SnNi2Ag [Fm-3m]; GGA-PBEsol; density of states within about 0.2 eV of the Fermi level: 0.556 states/eV per atom; mean Fermi velocity: 6.247 10⁵ m/s; shear modulus (Hill average): 34.59 GPa; Young's modulus (Hill average): 96.83 GPa; elastic constant C11: 170.9 GPa; elastic constant C12: 156.3 GPa
zinc-blende SiC, +3% biaxial strain in the (110) plane; GGA-PBEsol; bulk modulus: 180 GPa; vs measured: unstrained SiC (β, F-43m): bulk modulus 220 GPa
Rb4IF3 [Pm-3m]; r2SCAN+D3(BJ) (remark: doubtful: it includes the strain energy of another functional's geometry); energy of mixing from RbI and RbF in the Fm-3m structure: 306.2 meV/atom
VTaN2 [Imm2]; GGA-PBEsol; bulk modulus: 355 GPa
β-AlNi; GGA-PBEsol; transverse speed of sound in a polycrystal: 3.613 km/s; elastic Debye temperature: 528.8 K
W2PdB2 [Immm]; r2SCAN meta-GGA; density of states within about 0.2 eV of the Fermi level: 0.294 states/eV per atom; shear modulus (Hill average): 133.5 GPa; Young's modulus (Hill average): 350.5 GPa; Drude plasma energy (mean over directions): 3.586 eV; resistivity times mean free path, ρλ (mean over directions): 17.98 10⁻¹⁶ Ω m²; Poisson's ratio (Hill average): 0.312
InAlN2 [R3m], +1.5% biaxial strain in the (0001) plane; r2SCAN+rVV10; electron effective mass: 0.15 electron masses
InScN2 [P4/mmm], +5.4% shear strain between [001] and [110]; r2SCAN meta-GGA; mean distance to the nearest neighbour: 2.290 Å; shortest distance from In to its first shell of neighbours: 2.290 Å; longest distance from In to its first shell of neighbours: 2.313 Å
zinc-blende AlP, at 6 GPa; PBEsol on HSE06 bands+SOC; electron mobility at 300 K (mean over directions): 618.5 cm²/(V s); hole mobility at 300 K (mean over directions): 100.6 cm²/(V s); vs measured: AlP (zincblende, F-43m) at ambient pressure: electron mobility 80 cm²/(V s) (300 K, high-purity)
zinc-blende CdS [F-43m], +4.5% biaxial strain in the (001) plane, other dimensions held; GGA-PBEsol; mean distance to the nearest neighbour: 2.602 Å; shortest distance from Cd to its first shell of neighbours: 2.602 Å; longest distance from Cd to its first shell of neighbours: 2.602 Å
AuNaTe [P63/mmc]; GGA-PBEsol; elastic constant C44: 6.39 GPa; Poisson's ratio (Hill average): 0.333; longitudinal speed of sound in a polycrystal: 2.713 km/s; transverse speed of sound in a polycrystal: 1.357 km/s; elastic Debye temperature: 152.9 K
zinc-blende AlAs [F-43m]; HSE06 hybrid DFT; theoretical band gap: 2.29 eV; vs measured: band gap 2.2 eV (298 K)
Mo3Ag [Cmmm]; SevenNet-0 (machine-learned potential); lowest optical phonon at the zone centre (negative if imaginary): -26.87 cm⁻¹
B2 RuAl [Pm-3m]; AM05; density of states within about 0.2 eV of the Fermi level: 0.775 states/eV per atom; mean Fermi velocity: 5.656 10⁵ m/s
In2PdNi3 [P-6m2]; GGA-PBEsol; formation energy: -0.09 eV per atom
NbTiC [P3m1]; revPBE; theoretical band gap: 0.00 eV
NaCl-type SrS, +1.5% shear strain between [001] and [110]; r2SCANh; theoretical band gap: 3.40 eV; vs measured: unstrained SrS (face-centred cubic, Fm-3m): band gap 4.3 eV
hexagonal close-packed Y; GGA-PBEsol; elastic constant C13: 24.18 GPa; elastic constant C33: 83.42 GPa; elastic constant C44: 25.91 GPa; Poisson's ratio (Hill average): 0.239; longitudinal speed of sound in a polycrystal: 4.061 km/s; transverse speed of sound in a polycrystal: 2.377 km/s; vs measured: C13 20 GPa, C33 76.9 GPa (hexagonal, single crystal, 298 K, adiabatic), C44 24 GPa, Poisson's ratio 0.27 (α), longitudinal speed of sound 4.38 km/s, transverse speed of sound 2420 m/s (α)
NaAlSi [P4/nmm], at 2 GPa; PET-OMAD-S (machine-learned potential); bulk modulus: 48 GPa
Sn2GeSi [P-4m2]; RPBE; volume: 29.7 Å³ per atom
Mg4TeSe3 [Cm]; vdW-DF-C09 (remark: doubtful: it includes the strain energy of another functional's geometry); formation energy: -1.16 eV per atom
hexagonal NiSe; DFT-LDA; volume: 14.3 Å³ per atom; vs measured: volume 15.55 Å³/atom (diffraction)
SnSi3 [P3m1], -0.8% biaxial strain in the (0001) plane; GGA-PBEsol; volume: 22.9 Å³ per atom
MoCaO4 [I41/amd], on the lattice of CaCrO4; GGA-PBE; theoretical band gap: 3.78 eV; vs measured: unstrained MoCaO4 (tetragonal scheelite, I41/a): band gap 3.79 eV (powder, UV-vis diffuse reflectance)
GaScN2 [R-3m], on the lattice of GaAlN2; DFT-LDA; theoretical band gap: 0.52 eV
W3In [Fm-3m]; GGA-PBEsol; volume: 16.6 Å³ per atom
antifluorite Na2Te, -2.4% biaxial strain in the (001) plane, other dimensions held; GGA-PBEsol; electron effective mass: 0.21 electron masses
AlB2-type NbB2; PET-OMat-S (machine-learned potential); volume: 9.3 Å³ per atom
IrRu2 [P-3m1]; PW91; volume: 14.1 Å³ per atom
VTi2CN2 [P3m1]; GGA-PBE (remark: doubtful: it includes the strain energy of another functional's geometry); formation energy: -1.32 eV per atom
MgAgAs-type SnNiHf; r2SCAN meta-GGA; volume: 18.7 Å³ per atom; vs measured: volume 18.77 Å³/atom (diffraction)
zinc-blende ZnS [F-43m], -1.5% biaxial strain in the (001) plane; r2SCAN meta-GGA; theoretical smallest direct gap: 2.726 eV; vs measured: unstrained ZnS (sphalerite, F-43m): band gap 3.6 eV (at Γ)